formula, space group, system, functional, calculated band gap [eV], measured
Sr2MnGe2OS6, P-421m, no spin, r²SCAN, 0.00, "Sr2MnGe2OS6 (P-421m): band gap 3.2 eV (powder, diffuse reflectance)"
AgBiIn2, R3m, -, mTASK, 0.00, -
ScMnGe, I4/mmm, -, HISS, 0.00, -
CCu3S4, I-42m, -0.5% [001] uniaxial strain, HSE06, 0.00, -
ReS8Ta3, P-6m2, "(0001) in-plane biaxial strain of +4.5%, no out-of-plane cell relaxation", LDA, 0.00, -
AgMo3, Pm-3n, in the unit cell of Mo3Ir, HSE06, 0.00, -
HfTaW2, Fm-3m, -, HSEsol, 0.00, -
IrNiSr2, R3m, -, HSE06, 0.00, -
Bi2MoNi9, P4/mmm, -, r²SCAN, 0.00, -
Br3CsCu, I4/mmm, -, HSE06, 0.73, "Br3CsCu (orthorhombic, face-sharing octahedral dimers, C2221): band gap 1.8 eV (powder, 300 K, diffuse reflectance UV-Vis)"
Ir3O8Sn, Immm, -, HSE06, 0.00, -
Pt2Se3TaTe3, Cm, at a pressure of 4 GPa, HSE12s+SOC, 0.00, -
Au3BiO6, Cmmm, in the unit cell of Cu3BiO6, HSE06, 0.00, -
Mg4S7Sn3, Imm2, -, GW (G0W0 from r2SCAN), 0.65, -
CdInPdPt, Pmmm, -, r²SCAN, 0.00, -
InLu2Pt2, P4/mbm, -, HSE06, 0.00, -